DFT results

CaNi5P3 [Cmcm, no. 63] was studied in r2SCAN, where its net spin moment equals 0.00 Bohr magnetons per atom.

K5AgAs2 [P63/mmc, no. 194] was studied in r2SCAN+rVV10, where its net spin moment equals 0.00 Bohr magnetons per atom.

Within r2SCAN+U+rVV10, KVMoF6 [P4mm, no. 99] is found to have a net spin moment of 0.00 Bohr magnetons per atom.

Within r2SCANh, Ra2TiPoO6 [Fm-3m] is found to have a net spin moment of 0.00 Bohr magnetons per atom.

Bi2Sc2Hf3S12 [R3, no. 146] was studied in r2SCAN+rVV10, where its net spin moment equals 0.00 Bohr magnetons per atom.

V3Os5Si [P-6, no. 174] was studied in r2SCAN, where its net spin moment equals 0.08 Bohr magnetons per atom.

Within r2SCAN+U, Rb13Fe4O17 [P-1, no. 2] is found to have a net spin moment of 0.32 Bohr magnetons per atom.

Lu2ZnHfO6 [Pna21, no. 33] was studied in r2SCANh, where its net spin moment equals 0.00 Bohr magnetons per atom.

Heusler Co2TiSn was studied in PBE, where its net spin moment equals 0.50 Bohr magnetons per atom. In experiments on it, the saturation moment per atom is 0.49 μB.

Within r2SCAN+rVV10, PbHg3Br5 [I4/mmm, no. 139] is found to have a net spin moment of 0.00 Bohr magnetons per atom.

LaNb3O6 [R32] was studied in r2SCAN, where its net spin moment equals 0.00 Bohr magnetons per atom.

Within r2SCAN, LaIrAs2 [Pnma, no. 62] is found to have a net spin moment of 0.00 Bohr magnetons per atom.

Within r2SCAN, CdReF6 [P4/m, no. 83] is found to have a net spin moment of 0.00 Bohr magnetons per atom.

ThHfIr2 [P21/m, no. 11] was studied in r2SCAN, where its net spin moment equals 0.00 Bohr magnetons per atom.

Within r2SCAN+U+rVV10, CoCr2Br6 [Pnnm, no. 58] is found to have a net spin moment of 0.56 Bohr magnetons per atom.

Within PBE, GdTeS [Cmce, no. 64] is found to have a net spin moment of 0.00 Bohr magnetons per atom.

NaIr2P2 [P3121] was studied in r2SCAN, where its net spin moment equals 0.00 Bohr magnetons per atom.

Na3SbSe4 (sodium selenoantimonate) [P-43m, no. 215] was studied in r2SCAN+rVV10, where its net spin moment equals 0.00 Bohr magnetons per atom.

ZrCoRuAl [P42/mmc] was studied in r2SCAN, where its net spin moment equals 0.00 Bohr magnetons per atom.

Within r2SCAN, AlSbOF4 [P21] is found to have a net spin moment of 0.00 Bohr magnetons per atom.

Ba2Cu2MgS4 [Fddd, no. 70] was studied in r2SCAN+rVV10, where its net spin moment equals 0.00 Bohr magnetons per atom.

Within r2SCAN+rVV10, CuHg2InSe4 [Cm, no. 8] is found to have a net spin moment of 0.00 Bohr magnetons per atom.

KNaMoO4 [P1, no. 1] was studied in r2SCAN, where its net spin moment equals 0.00 Bohr magnetons per atom.

SrEuS2 [R-3m, no. 166] was studied in r2SCAN+rVV10 (remark: the magnetic order is undecided), where its net spin moment equals 1.75 Bohr magnetons per atom.

Within r2SCAN, EuF3 [P63/m] is found to have a net spin moment of 1.50 Bohr magnetons per atom.

Within PBE, Ti9S10 [P-6m2, no. 187] is found to have a net spin moment of 0.00 Bohr magnetons per atom.

Th2CI2 [P-3m1, no. 164] was studied in r2SCAN+rVV10, where its net spin moment equals 0.00 Bohr magnetons per atom.

NaLaCo2O6 [P21, no. 4] was studied in r2SCAN, where its net spin moment equals 0.57 Bohr magnetons per atom.

PdTeBr6 [C2/c, no. 15] was studied in r2SCAN+rVV10, where its net spin moment equals 0.00 Bohr magnetons per atom.

Within HSE06, BaAu2O4 [Cmmm, no. 65] is found to have a net spin moment of 0.00 Bohr magnetons per atom.

Na4SnO4 (sodium orthostannate) [P-43m, no. 215] was studied in r2SCAN, where its net spin moment equals 0.00 Bohr magnetons per atom.

Within r2SCAN+U, Fe3IrF12 [R-3c, no. 167] is found to have a net spin moment of 0.00 Bohr magnetons per atom.